Simulation summary

Calculations on spinel In2O4Zn (100) (Fd-3m, No. 227) with r2SCAN yield a surface formation energy of 1.10 J/m².

Calculations on Bi5RbTi3 (0001) (P6/mmm, No. 191) with r2SCAN+rVV10 yield a surface formation energy of 0.26 J/m².

Calculations on Br2Zr (P6_3/mmc, No. 194) (temperature: 600, bands: hse06, carriers: electrons, doping: 19) with perturbation theory (r2SCAN) yield an ε∞ used in AMSET of 9.5.

With G0W0 with the Bethe-Salpeter equation (from r2SCAN), we obtain for Lu2O7Pb4 (Iba2, No. 45) a calculated optical gap E_opt from G_0W_0 plus the Bethe-Salpeter equation of 3.55 eV, a G0W0-BSE energy of the first direct exciton of 3.61 eV and a calculated excitonic binding energy entering the optical bandgap of 0.32 eV.

Calculations on ZnAs2 (P21/c) (wavelength: 850, thickness: 600, diameter: 5, bias: 1.2, gap: HSE06, bands: hse06) with AMSET (on HSE06's bands) yield a photodiode electron mobility μn of 1060.5 cm²/Vs and a μh (photodiode) of 318.4 cm²/Vs.

With r2SCAN+D4, we obtain for AlBSe3 (Cc) a rigidity modulus of 31 GPa and a Young's modulus (Y) of 77 GPa.

In experiments on LaO4Ta (Cmc21), the volume is 13.72 Å³/atom (diffraction). With HSEsol, we obtain for LaO4Ta (C2/c, No. 15) an average volume per atom of 13.4 A^3/atom.

With PBEsol, we obtain for H3Mg2Ni2 (Cmmm, No. 65) a density of 4.60 g/cm^3, an E_hull (compound itself excluded from the hull) of 79 meV per atom and an electronic density of states at the Fermi level N(EF) of 0.20 per eV per atom.